First-principles data

## Sr4PBiSe (I4mm)
HSE results
calculated bandgap: 0.76 eV

## ScAlN2 (scandium aluminum nitride) (Pca21)
LDA results
calculated bandgap: 1.63 eV

## Nb2Ni intermetallic (Fmmm)
GGA-PBEsol results
calculated bandgap: 0.00 eV

## CrB-type NbB, -1% uniaxial strain along [100]
GGA-PBEsol results
calculated bandgap: 0.00 eV
measured: unstrained NbB (Cmcm): band gap = 0 eV (a metal, no gap)

## Sc3CoRh2Pt6 intermetallic (C2/m), -3.6% biaxial strain in the (001) plane
HSE results
calculated bandgap: 0.00 eV

## MgCdAgInS4 (Cm)
HSE results
calculated bandgap: 1.56 eV

## Fe2TeSeS2 (Pm), at 12 GPa
PBEsol+DMFT results
calculated bandgap: 0.00 eV

## Na2SnBrI3 (I4mm), at 3 GPa
HSE results
calculated bandgap: 0.71 eV

## InAl5P3Sb3 (P3m1), -1.6% biaxial strain in the (0001) plane
HSE results
remark: doubtful
calculated bandgap: 0.21 eV

## Na2SeO4 (Cmcm), -0.75% uniaxial strain along [010]
HSE06@PBE results
calculated bandgap: 5.51 eV

## TiMo2S2Se4 (P3m1), at 0.5 GPa
optB88-vdW results
calculated bandgap: 0.00 eV

## Na3AuTe2 (sodium gold telluride) (I4132), +2.4% uniaxial strain along [111]
HSE results
calculated bandgap: 2.90 eV

## HoKSe2 (holmium potassium selenide) (R-3m), on the lattice of HoTlSe2
HSE results
calculated bandgap: 2.56 eV

## HgFe intermetallic (P4/mmm), on the lattice of PtFe
GGA-PBEsol results
calculated bandgap: 0.00 eV

## Cs2KYBr6 (cesium potassium yttrium bromide) (Fm-3m), +1.2% biaxial strain in the (001) plane
GGA-PBEsol results
calculated bandgap: 4.25 eV

## IrMgIn3 (Pm-3m)
r²SCAN results
calculated bandgap: 0.00 eV

## Fe7Ge (I4/mmm)
PBEsol+DMFT results
calculated bandgap: 0.00 eV

## C6H12 (P21/c), at 1 GPa
DD-RSH-CAM results
calculated bandgap: 10.63 eV

## BaAg2GeSSe3 (Cm), -1.5% uniaxial strain along [100]
GGA-PBEsol results
calculated bandgap: 0.00 eV

## C6H9BrN2Se2 (C2/c), on the lattice of C6H9BrN2S2
HSE06+D3 results
calculated bandgap: 3.33 eV

## Ba2Sc2O5 (barium scandium oxide) (C2/m)
HSE results
calculated bandgap: 5.19 eV

## BaLa2O4 (barium lanthanum oxide) (Cmcm)
HSE results
calculated bandgap: 4.07 eV

## CaWS4 (calcium tungsten sulfide) (P2/c)
HSE results
calculated bandgap: 1.08 eV

## B4SbAsP2 (Pm), +4.5% shear strain between [010] and [001]
M06-2X results
calculated bandgap: 3.10 eV

## BaLaCuS2Se (Cmcm), +1.5% biaxial strain in the (100) plane
HSE results
calculated bandgap: 2.11 eV

## orthorhombic SiP (Cmc21)
AK13 results
calculated bandgap: 2.01 eV
measured: band gap = 1.71 eV

## Cd6S5Te (R3), at 6 GPa
optB86b-vdW results
calculated bandgap: 1.03 eV

## Pd6AuCu intermetallic (P4/mmm)
HSE results
calculated bandgap: 0.00 eV

## Na2LaSbTe3S (Pm)
rVV10 results
calculated bandgap: 1.08 eV

## stannite-type Cu2CdSnSe4
B1WC results
calculated bandgap: 0.52 eV
measured: band gap = 0.9 eV (stannite, 298 K)

## FeB4 (iron boride) (Pnnm), +2% uniaxial strain along [010]
PBEsol+DMFT results
calculated bandgap: 0.00 eV
measured: unstrained FeB4 (Pnnm): band gap = 0 eV (a metal, no gap)

## NiMn2TiO6 (nickel manganese titanium oxide) (R3)
OFR2 results
calculated bandgap: 0.54 eV